{"compound": "V3Re7", "space_group": "P3m1", "method": "MACE-MPA-0 (machine-learned potential)", "enthalpy of formation [eV atom⁻¹]": 0.10}
{"compound": "BiAg2SrP", "space_group": "I4mm", "method": "PET-OMat-S (machine-learned potential)", "enthalpy of formation [eV atom⁻¹]": -0.34}
{"compound": "In2YLaO6", "space_group": "P4/mmm", "method": "PBEsol", "enthalpy of formation [eV atom⁻¹]": -2.12}
{"compound": "Ge3Si3N8", "space_group": "P-6", "method": "PBEsol", "remark": "doubtful: it includes the strain energy of another functional's geometry", "enthalpy of formation [eV atom⁻¹]": -0.77}
{"compound": "NbTaK2O6", "space_group": "R3m", "method": "r2SCAN", "remark": "doubtful: it includes the strain energy of another functional's geometry", "enthalpy of formation [eV atom⁻¹]": -2.82}
{"compound": "Mn2AsPO8", "space_group": "Pc", "method": "PBE+U", "enthalpy of formation [eV atom⁻¹]": -2.03}
{"compound": "LaFe2GaSn2", "space_group": "P21/m", "method": "PBE", "enthalpy of formation [eV atom⁻¹]": -0.28}
{"compound": "ScLu3S4", "space_group": "Pm-3m", "method": "SevenNet-0 (machine-learned potential)", "enthalpy of formation [eV atom⁻¹]": -1.89}
{"compound": "TiSnPb2O6", "space_group": "P21/c", "method": "PBEsol", "enthalpy of formation [eV atom⁻¹]": -1.91}
{"compound": "Fe4O5", "space_group": "Cmcm", "method": "r2SCAN", "remark": "not the ground state; doubtful: it includes the strain energy of another functional's geometry", "enthalpy of formation [eV atom⁻¹]": -1.46}
{"compound": "TaSi2CGe2", "space_group": "P3m1", "method": "PBEsol", "enthalpy of formation [eV atom⁻¹]": 0.26}
{"compound": "Ti2CoZnCa6O12", "space_group": "R32", "method": "LDA", "remark": "doubtful: it includes the strain energy of another functional's geometry", "enthalpy of formation [eV atom⁻¹]": -3.05}
{"compound": "GaW4S8", "space_group": "F-43m", "method": "LDA", "remark": "doubtful: it includes the strain energy of another functional's geometry", "enthalpy of formation [eV atom⁻¹]": -0.83}
{"compound": "Mn2IrBa3O9", "space_group": "R3m", "method": "rSCAN", "remark": "doubtful: it includes the strain energy of another functional's geometry", "enthalpy of formation [eV atom⁻¹]": -2.34}
{"compound": "YGd2O2", "space_group": "I4/mmm", "method": "PBEsol", "enthalpy of formation [eV atom⁻¹]": -2.20}
{"compound": "GaCuCl4", "space_group": "P2/m", "method": "PBE+D3(BJ)", "enthalpy of formation [eV atom⁻¹]": -0.90}
{"compound": "Ni2PtSi6", "space_group": "P-3m1", "method": "rVV10", "enthalpy of formation [eV atom⁻¹]": -0.23}
{"compound": "InAg", "space_group": "Fd-3m", "method": "r2SCAN", "enthalpy of formation [eV atom⁻¹]": 0.10}
{"compound": "YSc2Al2N5", "space_group": "Cm", "method": "r2SCAN", "remark": "doubtful: it includes the strain energy of another functional's geometry", "enthalpy of formation [eV atom⁻¹]": -1.70}
{"compound": "CaCs2H2Cl2", "space_group": "P4/mmm", "method": "PBE+D4", "enthalpy of formation [eV atom⁻¹]": -1.36}
{"compound": "LiAuSe2", "space_group": "C2/c", "method": "PBEsol", "remark": "doubtful: it includes the strain energy of another functional's geometry", "enthalpy of formation [eV atom⁻¹]": -0.40}
{"compound": "ZrGaIn7Se7", "space_group": "P3m1", "method": "rev-vdW-DF2", "enthalpy of formation [eV atom⁻¹]": -0.39}
{"compound": "wurtzite GaP", "space_group": "P63mc", "method": "WC", "enthalpy of formation [eV atom⁻¹]": -0.39, "experiment": "GaP (cubic, F-43m): formation enthalpy -102.5 kJ/mol (298 K)"}
{"compound": "Pt2CoRuSi8", "space_group": "P2/m", "method": "PET-OMat-S (machine-learned potential)", "enthalpy of formation [eV atom⁻¹]": -0.43}
{"compound": "Al2WTi", "space_group": "P4/mmm", "method": "PET-OMat-S (machine-learned potential)", "enthalpy of formation [eV atom⁻¹]": -0.15}
{"compound": "TaWS4", "space_group": "P-3m1", "method": "PET-OMat-S (machine-learned potential)", "remark": "doubtful: it includes the strain energy of another functional's geometry", "enthalpy of formation [eV atom⁻¹]": -0.90}
{"compound": "KCoSe2", "space_group": "C2/c", "method": "MACE-MPA-0 (machine-learned potential)", "remark": "not the ground state", "enthalpy of formation [eV atom⁻¹]": -0.59}
{"compound": "In4AsSb3", "space_group": "P-4m2", "method": "PET-MAD-S 1.6 (machine-learned potential)", "enthalpy of formation [eV atom⁻¹]": -0.26}
{"compound": "α-PbMgNa2", "method": "TPSS", "enthalpy of formation [eV atom⁻¹]": -0.14}
{"compound": "AuHf2", "space_group": "I4/mmm", "method": "PBEsol", "enthalpy of formation [eV atom⁻¹]": -0.46}
{"compound": "rutile TiO2", "method": "r2SCAN", "remark": "doubtful: it includes the strain energy of another functional's geometry", "enthalpy of formation [eV atom⁻¹]": -3.33, "experiment": "formation enthalpy -943.9 kJ/mol (298 K, CODATA review of thermochemical data)"}
{"compound": "In2GaSbAs2", "space_group": "Imm2", "method": "PBE+D3(BJ)", "remark": "doubtful: it includes the strain energy of another functional's geometry", "enthalpy of formation [eV atom⁻¹]": -0.16}